Simulation summary

compound, symmetry, system, theory, remark, result, measured
ordered Al0.5Ga1.5O3, Cm, -, GGA-PBEsol, -, shear modulus (VRH average) 78.18 GPa; polycrystalline Young's modulus (Hill) 204.1 GPa; ν (Hill average) 0.305; longitudinal acoustic velocity (polycrystalline average) 7.228 km/s; polycrystalline transverse sound velocity 3.825 km/s, -
Sn5GeC4, Imm2, -, PET-MAD-S 1.6 (machine-learned potential), -, "shear modulus (VRH average) 63.80 GPa; polycrystalline Young's modulus (Hill) 159.5 GPa; ν (Hill average) 0.250; hardness (Vickers, empirical estimate) 9.634 GPa; longitudinal acoustic velocity (polycrystalline average) 5.370 km/s; polycrystalline transverse sound velocity 3.101 km/s", -
Ca2O6SnZr, P4/mmm, -, SevenNet-l3i5 (machine-learned potential), -, shear modulus (VRH average) 80.83 GPa; polycrystalline Young's modulus (Hill) 206.3 GPa; stiffness matrix element C11 256.9 GPa; stiffness matrix element C12 132.8 GPa; stiffness matrix element C13 74.62 GPa; stiffness matrix element C33 303.4 GPa, -
CuPt-ordered Ga2AsSb, R3m, -, GGA-PBE, -, shear modulus (VRH average) 32.56 GPa; polycrystalline Young's modulus (Hill) 80.54 GPa; stiffness matrix element C11 97.85 GPa; stiffness matrix element C12 29.73 GPa; stiffness matrix element C13 23.75 GPa; stiffness matrix element C33 108.7 GPa, -
InAlO3, P63/mmc, -, GGA-PBE, -, shear modulus (VRH average) 88.35 GPa; polycrystalline Young's modulus (Hill) 228.2 GPa; stiffness matrix element C11 281.0 GPa; stiffness matrix element C12 136.3 GPa; stiffness matrix element C13 127.9 GPa, -
CoGePt3Si3, Pm, -, PET-OMat-S (machine-learned potential), -, shear modulus (VRH average) 69.64 GPa; polycrystalline Young's modulus (Hill) 183.6 GPa; ν (Hill average) 0.318; longitudinal acoustic velocity (polycrystalline average) 4.814 km/s; polycrystalline transverse sound velocity 2.487 km/s; Debye temperature from elastic constants 337.9 K, -
ZrGeO4, P21, -, rigid-ion Morse (force field), doubtful: it relaxed to a cell whose proportions differ from the given one's by over 8%, shear modulus (VRH average) 121.5 GPa; polycrystalline Young's modulus (Hill) 315.0 GPa; ν (Hill average) 0.297; longitudinal acoustic velocity (polycrystalline average) 8.552 km/s; polycrystalline transverse sound velocity 4.599 km/s; Debye temperature from elastic constants 687.8 K, -
ordered Si0.5Ge0.5, Cm, -, Tersoff (force field), -, shear modulus (VRH average) 56.06 GPa; polycrystalline Young's modulus (Hill) 138.2 GPa, -
NY, P6_3/mmc, -, r²SCAN, -, shear modulus (VRH average) 55.28 GPa; polycrystalline Young's modulus (Hill) 146.2 GPa; ν (Hill average) 0.323, -
Ti2NiAl3, Pmm2, -, MACE-MPA-0 (machine-learned potential), -, shear modulus (VRH average) 66.33 GPa; polycrystalline Young's modulus (Hill) 170.2 GPa; ν (Hill average) 0.283; longitudinal acoustic velocity (polycrystalline average) 7.089 km/s; polycrystalline transverse sound velocity 3.901 km/s; Debye temperature from elastic constants 525.5 K, -
ordered WSe1.5Te0.5, Pmm2, -, PET-OMat-S+D3(BJ) (machine-learned potential), -, shear modulus (VRH average) 34.12 GPa; polycrystalline Young's modulus (Hill) 84.36 GPa; relative energy E_rel (reference: Pmn21 ordering) 1.121 meV per atom; ν (Hill average) 0.236, -
SiZr, Cmmm, on the lattice of TiSi, PET-MAD-S 1.6 (machine-learned potential), -, shear modulus (VRH average) 89.60 GPa; polycrystalline Young's modulus (Hill) 237.9 GPa; ν (Hill average) 0.327; longitudinal acoustic velocity (polycrystalline average) 7.155 km/s; polycrystalline transverse sound velocity 3.624 km/s; Debye temperature from elastic constants 495.8 K, -
LiO6RbTa2, Fm-3m, -, MACE-MPA-0+D3(BJ) (machine-learned potential), -, shear modulus (VRH average) 115.5 GPa; polycrystalline Young's modulus (Hill) 288.1 GPa; stiffness matrix element C11 407.3 GPa; stiffness matrix element C12 81.49 GPa; stiffness matrix element C44 91.42 GPa; ν (Hill average) 0.247, -
Cu2S3SeSnZn, C2, -, SevenNet-l3i5+D3(BJ) (machine-learned potential), -, shear modulus (VRH average) 20.61 GPa; polycrystalline Young's modulus (Hill) 56.38 GPa; highest zone-center phonon frequency of the computed cell 324.7 cm-1; energy relative to the P1 ordering with 50% unlike pairs 0.649 meV per atom; ν (Hill average) 0.368; longitudinal acoustic velocity (polycrystalline average) 4.457 km/s, -
S8SnTi3, P-4, -, SevenNet-0 (machine-learned potential), -, shear modulus (VRH average) 5.23 GPa; polycrystalline Young's modulus (Hill) 11.65 GPa; stiffness matrix element C11 9.37 GPa; stiffness matrix element C12 -1.58 GPa; stiffness matrix element C13 4.54 GPa; stiffness matrix element C33 21.58 GPa, -
stishovite (SiO2), P42/mnm, -, GGA-PBE, -, shear modulus (VRH average) 197.1 GPa; polycrystalline Young's modulus (Hill) 475.4 GPa; stiffness matrix element C11 385.5 GPa; stiffness matrix element C12 168.9 GPa; stiffness matrix element C13 178.3 GPa, "shear modulus 220 GPa (stishovite), Young's modulus 536.2 GPa (stishovite), C11 453 GPa (stishovite (rutile structure), 298 K), C12 211 GPa (stishovite (rutile structure), 298 K), C13 192 GPa (single crystal, Brillouin scattering)"
GeO6Ti2, C2, -, vdW-DF2, -, shear modulus (VRH average) 13.17 GPa; polycrystalline Young's modulus (Hill) 32.11 GPa; ν (Hill average) 0.219; longitudinal acoustic velocity (polycrystalline average) 3.588 km/s; polycrystalline transverse sound velocity 2.153 km/s, -
B6NSb5, P31m, -, MACE-MPA-0+D3(BJ) (machine-learned potential), -, shear modulus (VRH average) 46.79 GPa; polycrystalline Young's modulus (Hill) 123.6 GPa; stiffness matrix element C11 174.8 GPa; stiffness matrix element C12 82.10 GPa; stiffness matrix element C13 76.35 GPa; stiffness matrix element C33 218.0 GPa, -
ordered In0.5Al0.5P, P3m1, -, PET-OMAD-S (machine-learned potential), -, shear modulus (VRH average) 34.40 GPa; polycrystalline Young's modulus (Hill) 89.19 GPa; stiffness matrix element C11 120.3 GPa; stiffness matrix element C12 53.72 GPa; stiffness matrix element C13 40.79 GPa; stiffness matrix element C33 146.2 GPa, -
HfTi2C2N, P-3m1, -, PET-OMAD-S (machine-learned potential), -, shear modulus (VRH average) 176.3 GPa; polycrystalline Young's modulus (Hill) 427.2 GPa; stiffness matrix element C11 475.1 GPa; stiffness matrix element C12 128.8 GPa; stiffness matrix element C13 140.9 GPa; stiffness matrix element C33 450.2 GPa, -
ordered W0.25Mo0.75Te2, P-6m2, -, optB88-vdW, -, shear modulus (VRH average) 24.33 GPa; polycrystalline Young's modulus (Hill) 59.88 GPa; stiffness matrix element C11 117.5 GPa; stiffness matrix element C12 33.42 GPa; stiffness matrix element C13 11.08 GPa, -
Sb4Sc3Y, R-3m, -, PET-OMAD-S (machine-learned potential), -, shear modulus (VRH average) 36.50 GPa; polycrystalline Young's modulus (Hill) 92.59 GPa; stiffness matrix element C11 113.4 GPa; stiffness matrix element C12 35.95 GPa; stiffness matrix element C13 50.79 GPa; stiffness matrix element C33 97.63 GPa, -
ordered Mg0.5Zn0.5Se, R-3m, -, GGA-PBEsol, -, shear modulus (VRH average) 35.55 GPa; polycrystalline Young's modulus (Hill) 91.78 GPa; stiffness matrix element C11 124.7 GPa; stiffness matrix element C12 51.68 GPa; stiffness matrix element C13 43.03 GPa, -
cinnabar-type CdTe, -, -, LDA, -, shear modulus (VRH average) 16.29 GPa; polycrystalline Young's modulus (Hill) 39.67 GPa; stiffness matrix element C11 41.10 GPa; stiffness matrix element C12 4.17 GPa; stiffness matrix element C13 16.61 GPa; stiffness matrix element C33 66.92 GPa, "CdTe (F-43m): shear modulus 14.2 GPa; CdTe (zincblende, F-43m): Young's modulus 37 GPa"